DFT results

Within PBEsol, TiFe3Al2 in P4/mmm (-2.4% biaxial strain in the (001) plane) is found to have a unit-cell edge length a of 2.812 angstrom, a unit-cell edge length c of 8.744 angstrom, a volumetric mass density of 6.468 g/cm^3, a mean distance to the closest neighbouring atom of 2.460 angstrom, a smallest first-neighbour distance of titanium of 2.467 angstrom and a distance from titanium to the furthest atom in its first coordination sphere of 2.467 angstrom.

Within r2SCAN, PtPdGeSi in Pm (-2% uniaxial strain along [001]) is found to have a unit-cell edge length a of 5.753 angstrom, a unit-cell parameter b of 3.607 angstrom, a unit-cell edge length c of 5.992 angstrom, a volumetric mass density of 10.74 g/cm^3, a mean distance to the closest neighbouring atom of 2.458 angstrom and a smallest first-neighbour distance of platinum of 2.398 angstrom.

Within PBEsol, MnRhNiGa in Pmmm is found to have a unit-cell edge length a of 3.296 angstrom, a unit-cell parameter b of 3.876 angstrom, a unit-cell edge length c of 3.974 angstrom, a volumetric mass density of 9.361 g/cm^3 and a mean distance to the closest neighbouring atom of 2.544 angstrom.

Hf2SnSSe5 in P3m1 was studied in HSE06+D3, where its unit-cell edge length a equals 3.741 angstrom, its unit-cell edge length c equals 18.93 angstrom, its volumetric mass density equals 6.532 g/cm^3, its mean distance to the closest neighbouring atom equals 2.643 angstrom, its smallest first-neighbour distance of selenium equals 2.660 angstrom and its distance from selenium to the furthest atom in its first coordination sphere equals 2.679 angstrom.

Within r2SCAN, B11 TiAg in P4/nmm (-0.8% uniaxial strain along [110]) is found to have a unit-cell edge length a of 2.893 angstrom, a unit-cell edge length c of 8.175 angstrom, a volumetric mass density of 7.560 g/cm^3, a mean distance to the closest neighbouring atom of 2.836 angstrom, a smallest first-neighbour distance of titanium of 2.779 angstrom and a distance from titanium to the furthest atom in its first coordination sphere of 2.941 angstrom. When unstrained TiAg (tP4, P4/nmm) is measured, a = 4.11 Å.

TiSn2PtS8 in Cm (at 4 GPa) was studied in r²SCAN+rVV10, where its unit-cell edge length a equals 22.05 angstrom, its unit-cell parameter b equals 3.542 angstrom, its unit-cell edge length c equals 6.183 angstrom, its volumetric mass density equals 5.275 g/cm^3, its mean distance to the closest neighbouring atom equals 2.430 angstrom and its smallest first-neighbour distance of platinum equals 2.381 angstrom.

Within r2SCAN, enargite-type Cu3PSe4 (-3% biaxial strain in the (001) plane) is found to have a unit-cell edge length a of 7.444 angstrom, a unit-cell parameter b of 6.468 angstrom, a unit-cell edge length c of 6.500 angstrom, a volumetric mass density of 5.705 g/cm^3, a mean distance to the closest neighbouring atom of 2.289 angstrom and a smallest first-neighbour distance of copper of 2.355 angstrom. When Cu3PSe4 (enargite, orthorhombic, Pmn21) is measured, a = 7.697, b = 6.661, c = 6.381 Å (powder XRD with Rietveld refinement, on the paper's own axes).

Within HSE06+D3, N in P4_2/mnm (at 2 GPa) (remark: doubtful: two programs disagree under rVV10) is found to have a unit-cell edge length a of 3.669 angstrom, a smallest first-neighbour distance of nitrogen of 1.101 angstrom, a distance from nitrogen to the furthest atom in its first coordination sphere of 1.101 angstrom and a relative change in volume ΔV/V0 of -21.12 %.

HfTa in Pm-3m was studied in PBEsol, where its unit-cell edge length a equals 3.378 angstrom, its volumetric mass density equals 15.48 g/cm^3, its mean distance to the closest neighbouring atom equals 2.926 angstrom, its smallest first-neighbour distance of tantalum equals 2.926 angstrom and its distance from tantalum to the furthest atom in its first coordination sphere equals 2.926 angstrom.

TiRuRhAl in F-43m was studied in r2SCAN, where its unit-cell edge length a equals 6.053 angstrom, its volumetric mass density equals 8.351 g/cm^3 and its mean distance to the closest neighbouring atom equals 2.621 angstrom.

Within r²SCAN+rVV10, HfNbSe2Te2 in P3m1 is found to have a unit-cell edge length a of 3.724 angstrom, a unit-cell edge length c of 13.08 angstrom, a volumetric mass density of 7.237 g/cm^3 and a mean distance to the closest neighbouring atom of 2.704 angstrom.

Nb2Os3Sn2 in R3m (-1% uniaxial strain along [0001]) was studied in r2SCAN, where its unit-cell edge length a equals 4.479 angstrom, its unit-cell edge length c equals 21.48 angstrom, its volumetric mass density equals 13.27 g/cm^3, its mean distance to the closest neighbouring atom equals 2.674 angstrom, its smallest first-neighbour distance of tin equals 2.651 angstrom and its distance from tin to the furthest atom in its first coordination sphere equals 3.305 angstrom.

Co3CuNi4 in P2/m was studied in PBEsol, where its unit-cell edge length a equals 4.913 angstrom, its unit-cell parameter b equals 3.483 angstrom, its unit-cell edge length c equals 5.457 angstrom, its volumetric mass density equals 9.387 g/cm^3, its mean distance to the closest neighbouring atom equals 2.424 angstrom and its β (conventional cell) equals 115.8 degrees.

Within PBEsol, GdBi2O4Cl in P4/mmm (-2% biaxial strain in the (001) plane) is found to have a unit-cell edge length a of 3.790 angstrom, a unit-cell edge length c of 9.011 angstrom, a volumetric mass density of 8.656 g/cm^3, a mean distance to the closest neighbouring atom of 2.367 angstrom, a smallest first-neighbour distance of bismuth of 2.210 angstrom and a distance from bismuth to the furthest atom in its first coordination sphere of 2.210 angstrom. Measurements on unstrained GdBi2O4Cl (P4/mmm) find a = 3.876, c = 8.922 Å (powder, diffraction).

Cu5Al3 in P3m1 was studied in PBEsol, where its unit-cell edge length a equals 2.693 angstrom, its unit-cell edge length c equals 16.42 angstrom, its volumetric mass density equals 6.421 g/cm^3 and its mean distance to the closest neighbouring atom equals 2.534 angstrom.

Within r2SCAN, YB6 in Pm-3m (+1% uniaxial strain along [111]) is found to have a unit-cell edge length a of 4.093 angstrom, a volumetric mass density of 3.724 g/cm^3, a mean distance to the closest neighbouring atom of 1.823 angstrom, a smallest first-neighbour distance of boron of 1.628 angstrom, a distance from boron to the furthest atom in its first coordination sphere of 1.744 angstrom and a mean lateral strain ε_lat of -0.394 %. Experiment gives unstrained YB6 (CaB6 type, Pm-3m) a = 4.08 Å and a density of 3.67 g/cm³.

Mn2Ge in P6_3/mmc (+2.25% biaxial strain in the (0001) plane) was studied in PBEsol, where its unit-cell edge length a equals 4.204 angstrom, its unit-cell edge length c equals 4.954 angstrom, its volumetric mass density equals 7.994 g/cm^3, its mean distance to the closest neighbouring atom equals 2.444 angstrom, its smallest first-neighbour distance of manganese equals 2.427 angstrom and its distance from manganese to the furthest atom in its first coordination sphere equals 2.725 angstrom.

Li3MgRu4Zn4 in Cm was studied in r2SCAN, where its unit-cell edge length a equals 4.982 angstrom, its unit-cell parameter b equals 8.639 angstrom, its unit-cell edge length c equals 7.521 angstrom, its volumetric mass density equals 7.294 g/cm^3, its mean distance to the closest neighbouring atom equals 2.490 angstrom and its β (conventional cell) equals 90.42 degrees.

Pd5InSb in P4/mmm was studied in r2SCAN, where its unit-cell edge length a equals 4.077 angstrom, its unit-cell edge length c equals 7.302 angstrom, its volumetric mass density equals 10.52 g/cm^3 and its mean distance to the closest neighbouring atom equals 2.698 angstrom.

Within r2SCAN, Ni5Si in Cmmm (spins alternating (100) planes) is found to have a unit-cell edge length a of 3.480 angstrom, a unit-cell parameter b of 10.21 angstrom, a unit-cell edge length c of 3.518 angstrom, a volumetric mass density of 8.542 g/cm^3 and a mean distance to the closest neighbouring atom of 2.416 angstrom.

Within r²SCAN+D3(BJ), TaW3Se6Te2 in P-6m2 is found to have a unit-cell edge length a of 3.352 angstrom, a unit-cell edge length c of 27.00 angstrom, a volumetric mass density of 9.237 g/cm^3 and a mean distance to the closest neighbouring atom of 2.601 angstrom.

Within PBEsol, MnPd2Ga in Fm-3m is found to have a unit-cell edge length a of 6.104 angstrom, a volumetric mass density of 9.858 g/cm^3 and a mean distance to the closest neighbouring atom of 2.643 angstrom. Experiment gives it a = 6.18 Å (L2_1).

Within r2SCAN, Y2NiGe3 in P6/mmm (+3% biaxial strain in the (11-20) plane) is found to have a unit-cell edge length a of 8.309 angstrom, a unit-cell edge length c of 4.202 angstrom, a volumetric mass density of 6.145 g/cm^3, a mean distance to the closest neighbouring atom of 2.559 angstrom, a smallest first-neighbour distance of yttrium of 3.106 angstrom and a distance from yttrium to the furthest atom in its first coordination sphere of 3.288 angstrom.

Within PBE+U, V4CdO10 in C2/m is found to have a unit-cell edge length a of 20.99 angstrom, a unit-cell parameter b of 3.707 angstrom, a unit-cell edge length c of 10.07 angstrom and a β (conventional cell) of 95.60 degrees.